compound  space group  system  theory  result  experiment
NaVWO6  Cm  -  r2SCAN+rVV10  V/N 12.6 Å³/atom  -
Gd2Pt  Pnma  -  r2SCAN meta-GGA  V/N 25.7 Å³/atom  volume = 25.52 Å³/atom (diffraction)
BeSiN2  Pmc21  -  r2SCANh  formation energy -1.42 eV per atom  -
Nb2Ru3Ge2  R3m  -  GGA-PBE  V/N 16.1 Å³/atom  -
Au2In2Sn  P63/mmc  -  r2SCAN meta-GGA  ρ 10.55 g/cc; E_hull (compound itself excluded from the hull) 9 meV/atom; E_coh 3.21 eV per atom; DOS at E_F 0.35 per eV per atom  -
MnTeO3  Pnma  -  GGA-PBEsol  V/N 12.4 Å³/atom  -
MnCo2B  Cmcm  -  r2SCAN meta-GGA  formation energy -0.26 eV per atom  -
Al2CrV2O11  Cm  element: Li  derived from the filling of voids (a learned potential's choice of filling)  gravimetric capacity when filled with Li 69 mAh/g  -
RbSrSb  P4/nmm  -  r2SCAN meta-GGA  ρ 3.54 g/cc; E_coh 2.66 eV per atom  -
Ba7CaYFe  R-3m  -  r2SCAN meta-GGA  formation energy 0.03 eV per atom  -
PBr2Cl  P-1  -  r2SCAN+rVV10  V/N 30.4 Å³/atom  -
SrCaMn2O6  Pmc21  -  r2SCAN+U  ρ 5.19 g/cc; E_hull (compound itself excluded from the hull) 40 meV/atom  -
Pb2Ga2S5  I-4m2  -  r2SCAN meta-GGA  ρ 5.65 g/cc; E_hull (compound itself excluded from the hull) 228 meV/atom; E_coh 3.45 eV per atom; DOS at E_F 0.20 per eV per atom  Pb2Ga2S5 (orthorhombic, Pbca): density = 5.85 g/cm³ (calculated from lattice parameters, X-ray diffraction)
MnFeO2  C2/m  -  r2SCAN+U  calculated electronic band gap 1.64 eV  -
Zr4NiZn  I422  -  r2SCAN meta-GGA  G-modulus 15 GPa; Young modulus 43 GPa  -
NaAuF4  P4/mcc  -  HSE06 hybrid DFT  calculated electronic band gap 4.08 eV  -
K2PdTe  Cmcm  -  r2SCAN meta-GGA  V/N 31.3 Å³/atom  -
RbMn2TcN4  I-42m  -  PBE0  maximum local moment m_max 4.09 μB; net magnetization 0.00 T; energy by which FM order is favored over the best competing order -74 meV per magnetic atom  -
TiTa2O6  P42/mnm  -  r2SCAN meta-GGA  formation energy -3.04 eV per atom  -
Li4IrO4  Pmmm  -  HSE06 hybrid DFT  net magnetic moment μ 0.00 μ_B/atom  -
BP  P63mc  -  GGA-PBE  formation energy -0.43 eV per atom  BP (cubic, F-43m): formation enthalpy = -27.6 kcal/mol (298 K)
K2Na2TeO5  C2  -  HSE06 hybrid DFT  calculated minimum vertical gap between the valence and conduction bands 3.68 eV  -
Cs2CuBr4  Pnma  -  r2SCAN meta-GGA  net magnetic moment μ 0.00 μ_B/atom  -
SrBiCuS3  Cmcm  -  r2SCAN+rVV10  formation energy -1.07 eV per atom  -
Rb2LiAlF6  R-3m  -  r2SCAN+rVV10  ρ 4.02 g/cc; E_hull (compound itself excluded from the hull) -34 meV/atom; E_coh 4.75 eV per atom  -
CaGaN  P4/nmm  -  r2SCAN meta-GGA  ρ 4.32 g/cc; E_hull (compound itself excluded from the hull) -12 meV/atom; E_coh 4.10 eV per atom; DOS at E_F 0.14 per eV per atom  CaGaN (phase not stated): density = 4.268 g/cm³ (tetragonal, X-ray density)
Rb2SbCl6  P4/mmm  -  HSEsol  net magnetic moment μ 0.00 μ_B/atom  -
RbGeH3  P21/m  -  a fit to the RPA's screening (on r2SCAN's bands)  inverse screening length μ 1.12 Å⁻¹  -
LuYCl6  C2  -  r2SCAN+rVV10  V/N 29.1 Å³/atom  -
NdNiSb  P63/mmc  -  GGA-PBE  ρ 7.84 g/cc; E_hull (compound itself excluded from the hull) 19 meV/atom; DOS at E_F 0.50 per eV per atom  -
MnMoO4  I41md  -  r2SCAN+U  ρ 5.50 g/cc; DOS at E_F 0.032 per eV per atom  MnMoO4 (C2/m): density = 4.05 g/cm³
NaTe  P42/mcm  -  r2SCAN meta-GGA  formation energy -0.73 eV per atom  NaTe (phase not stated): formation enthalpy = -173.3 kJ/mol